{"compound": "Fe2(NH2)F5", "space_group": "C2", "method": "r2SCAN+U", "calculated band gap [eV]": 2.86}
{"compound": "SrCuSeF", "space_group": "P4/nmm", "experiment": "SrCuSeF (P4/nmm): optical gap 2.8 eV (at an unstated temperature, by optical transmission, on a film)", "method": "r2SCANh", "calculated band gap [eV]": 2.45}
{"compound": "NaCaAl4", "space_group": "R3m", "method": "r2SCAN", "calculated band gap [eV]": 0.00}
{"compound": "Ti2SnGeO6", "space_group": "R3", "method": "r2SCAN+rVV10", "calculated band gap [eV]": 1.20}
{"compound": "TlCr3O8", "space_group": "C2/m", "method": "r2SCAN", "calculated band gap [eV]": 1.51}
{"compound": "MgCd2PI3", "space_group": "Pm", "method": "r2SCAN+rVV10", "calculated band gap [eV]": 1.99}
{"compound": "AcTeF", "space_group": "P4/nmm", "method": "HSE06", "calculated band gap [eV]": 1.85}
{"compound": "GdY2H5", "space_group": "I-4m2", "method": "r2SCAN", "calculated band gap [eV]": 0.00}
{"compound": "3R-LaCuO2", "method": "HSE06", "calculated band gap [eV]": 3.88}
{"compound": "LaAuSeS", "space_group": "Pbcm", "method": "r2SCAN+rVV10", "calculated band gap [eV]": 1.43}
{"compound": "Ho4ScO5Br5", "space_group": "P4/ncc", "method": "HSE06", "remark": "4f levels left out", "calculated band gap [eV]": 5.56}
{"compound": "Mg3PN", "space_group": "Imma", "method": "an optimally tuned hybrid", "calculated band gap [eV]": 2.65}